Simulation summary

GGA-PBEsol run on LiIrS2 in #156 finished: E_f = -0.73 eV atom⁻¹
PET-MAD-S 1.6+D3(BJ) (machine-learned potential) run on Cd3Hg2Te5 in #160 finished: G_VRH = 9.99 GPa, VRH-averaged elastic modulus E = 27.69 GPa, second-order elastic constant C11 = 58.25 GPa, second-order elastic constant C12 = 33.63 GPa, second-order elastic constant C13 = 29.11 GPa, second-order elastic constant C33 = 64.02 GPa
BEEF-vdW run on antifluorite dilithium oxide, +3% strain applied along the [001] axis finished: lowest ω_opt(Γ) (< 0 if imaginary) = 400.4 cm-1
r2SCAN-L run on ReAlGe in #129 finished: calculated band gap = 0.31 eV
r²SCAN run on K4Pd2SO5 in #8 (remark: doubtful: the cell and its end members may not have kept one structure) finished: ΔE_mix vs. C2/m K2PdO3 and C2/m K2PdS3 = 53.35 meV per atom
AFQMC run on bismuth selenide chloride (BiSeCl) in #156 finished: cohesive energy = 2.923 eV atom⁻¹
GGA-PBEsol run on ScInGaN3 in #156 finished: electron effective mass = 0.36 mₑ
HISS run on Cu2InSnSb2 in #160 (remark: doubtful: it relaxed to a cell whose proportions differ from the given one's by over 8%) finished: calculated band gap = 0.00 eV
MACE-MPA-0 (machine-learned potential) run on Ta2TiVN4 in #99 finished: lowest ω_opt(Γ) (< 0 if imaginary) = 70.50 cm-1
PET-OMAD-S+D3(BJ) (machine-learned potential) run on Ag3AuS2 in R32 finished: volume per atom = 21.8 Å^3/atom; vs measured: Ag3AuS2 (P4132): volume 19.13 Å³/atom (diffraction)
HSE run on InAl2BN4 in #111, +2.4% strain applied along the [001] axis finished: calculated band gap = 3.39 eV
vdW-DF2 run on Ga3AlSeS5 in #8 finished: calculated band gap = 0.99 eV
GGA-PBEsol run on Rb2LiIrI4Br2 in C2/m finished: orientationally averaged electronic relative permittivity εr,∞ = 4.226, long-wavelength refractive index n∞ averaged over polarisation directions = 2.056
HSE run on In2Al2P3As in #115, +3% strain applied along the [110] axis finished: mean transverse strain ε_trans = -0.980 %
MACE-MPA-0 (machine-learned potential) run on NbNi3Si4 in R3 (remark: without LO-TO splitting) finished: highest Γ-point phonon frequency = 385 cm-1
r²SCAN run on SrSe4 in #65 finished: electronic density of states near the Fermi level (within about 0.2 eV) = 0.506 states/eV per atom
HSE run on Sc2RhPt in #123 finished: bulk elastic modulus = 150 GPa
GGA-PBEsol run on Ga3NPSb in #156, under 8 GPa (remark: without LO-TO splitting) finished: highest Γ-point phonon frequency = 583 cm-1
DFT-LDA run on Y2Ta2GeSi in P4mm finished: electronic density of states near the Fermi level (within about 0.2 eV) = 0.994 states/eV per atom
GGA-PBEsol run on CsRbCaClI3 in Imm2 finished: maximum zone-centre vibrational frequency of the computational cell = 275.4 cm-1
GGA-PBEsol run on Ba2InAl3 in #8 finished: longitudinal sound velocity vl (polycrystalline) = 4.103 km/s, isotropic aggregate VS = 2.557 km/s, Debye characteristic temperature from elastic data = 278.6 K
rVV10 run on InGaSSe in #186 finished: calculated minimum direct band gap = 0.295 eV
HSE run on TiRh2Li in #123, in the unit cell of TiRh2Zn finished: calculated band gap = 0.00 eV
PET-MAD-S 1.6+D3(BJ) (machine-learned potential) run on InAl3Se4 in P63mc finished: second-order elastic constant C44 = 8.33 GPa, Poisson's ratio (Voigt–Reuss–Hill average) = 0.259